RhCoCuNi [Pmm2, no. 25], Pmm2 ordering, 100% unlike pairs
functional: PBE
net magnetization: 0.85 μ_B/atom

V2WTiO8 [Pm, no. 6], lattice parameters set to Hf2WTiO8 values
functional: PBEsol
net magnetization: 0.29 μ_B/atom

Sr2WVO6 [Fm-3m]
functional: PBE+U
net magnetization: 0.00 μ_B/atom

Fe2GaP [P21, no. 4], (001) biaxial strain, ε∥ = +4.5%, ε⊥ = 0
functional: PBEsol
net magnetization: 0.52 μ_B/atom

ZrNiSn (zirconium nickel tin) [F-43m, no. 216], lattice parameters set to ZrPtSn values
functional: WC
net magnetization: 0.00 μ_B/atom

SbVTe4, two-dimensional crystal
functional: PBE
net magnetization: 0.18 μ_B/atom

CsCl-type iron rhodium
functional: SCAN
net magnetization: 2.19 μ_B/atom
measured: saturation moment per atom = 1.85 μB (CsCl-type, polycrystal, 52.0 at.% Rh; high-temperature ferromagnetic phase, extrapolated to 0 K, magnetization)

MnFe2CoNi8 [Pmm2]
functional: LDA
net magnetization: 1.29 μ_B/atom

FeNiBi2 [Cmmm, no. 65], uniaxial strain ε = -2.4% along [100]
functional: PBEsol
net magnetization: 0.62 μ_B/atom

MnCrOS [Pm, no. 6]
functional: PBE
net magnetization: 0.02 μ_B/atom

cubic perovskite barium ruthenate [Pm-3m, no. 221], P = 4 GPa
functional: r2SCAN
remark: doubtful
net magnetization: 0.45 μ_B/atom
measured: BaRuO3 (3C cubic perovskite, Pm-3m) at ambient pressure: saturation moment per atom = 0.16 μB

rutile vanadium dioxide, FM
functional: WC
net magnetization: 0.33 μ_B/atom

CrNiSe2 [P-3m1, no. 164]
functional: PBEsol
net magnetization: 0.57 μ_B/atom

Li5Ni2O2F5 [I4/mmm, no. 139]
functional: r2SCAN
net magnetization: 0.00 μ_B/atom

GdV2Ge2 [I4/mmm, no. 139]
functional: r2SCAN
net magnetization: 1.39 μ_B/atom

MgV2O4 [I41/amd, no. 141]
functional: vdW-DF-cx
net magnetization: 0.00 μ_B/atom